Calculations on PtSnTiS6 (#156) with HSE06+D3(BJ) (remark: without LO-TO splitting) yield a highest zone-center phonon of 398 cm-1.

Experiment gives GaN (P63mc) a band gap of 3.4 eV (bulk). Calculations on NaCl-type gallium nitride with sX-LDA yield a calculated band gap of 1.64 eV.

Calculations on MoV2O8 (#35) (+2% uniaxial strain along [001], other dimensions held) with CAM-B3LYP yield a calculated smallest direct gap of 5.725 eV.

Calculations on NaCs2AsBrCl5 (#107) with GGA-PBEsol yield a volume of 29.1 Å³/atom.

Calculations on ZnCaSi2N4 (#82) with r2SCAN+D4 yield a lowest optical phonon at the zone centre (negative if imaginary) of 175.1 cm⁻¹, a mean electronic relative permittivity of 4.941, a long-wavelength refractive index (mean over directions) of 2.223 and a birefringence (extraordinary less ordinary index) of -0.051.

With r²SCAN, we obtain for Ni2ZrZn (#123) (remark: without LO-TO splitting) a highest zone-center phonon of 224 cm-1.

With HSE06, we obtain for GaMoNbSc (#99) (-0.5% biaxial strain in the (110) plane) a lowest optical phonon at the zone centre (negative if imaginary) of 92.63 cm⁻¹.

With LDA, we obtain for CdSb2 (#33) a hole mass (harmonic mean over directions) of 0.309 m_e.

With HSE06+D3, we obtain for ZnBr2 (zinc bromide) (#164) (remark: without LO-TO splitting) a highest zone-center phonon of 196 cm-1.

When Mn3Si (Fm-3m) is measured, the formation enthalpy is -25.6 kcal/mol (298 K). Calculations on Mn3Si (trimanganese silicide) (#221) with MS-PBEl yield a formation energy of -0.21 eV/atom.

Calculations on BaAs3 (C2/m) (+1.6% biaxial strain in the (001) plane, other dimensions held) with PET-OMAD-S (machine-learned potential) yield a lowest optical phonon at the zone centre (negative if imaginary) of 42.28 cm⁻¹.

With LDA, we obtain for Sb3GaN2As2 (#35) (remark: doubtful: it includes the strain energy of another functional's geometry) a formation energy of 0.29 eV/atom.

Calculations on NiPt2Fe (#123) (-0.75% uniaxial strain along [001]) with EAM (force field) yield an energy relative to the unstrained cell of 0.123 meV/atom and a uniaxial stress, positive in tension of -0.403 GPa.

With r²SCAN, we obtain for NbCuO3 (#12) (-3% biaxial strain in the (100) plane) (remark: without LO-TO splitting) a highest zone-center phonon of 881 cm-1.

With LDA, we obtain for BiNa2H (#107) a volume of 25.3 Å³/atom.

As measured, unstrained TaC (Fm-3m) has a plasma energy of 7.9 eV (fit to optical phase data). With LDA, we obtain for cubic tantalum carbide (+4.5% uniaxial strain along [110]) a density of states within about 0.2 eV of the Fermi level of 0.317 states/eV per atom, a mean Fermi velocity of 9.278 10⁵ m/s, a Drude plasma energy (mean over directions) of 8.180 eV, a resistivity times mean free path, ρλ (mean over directions) of 6.992 10⁻¹⁶ Ω m² and a uniaxial stress, positive in tension of 20.79 GPa.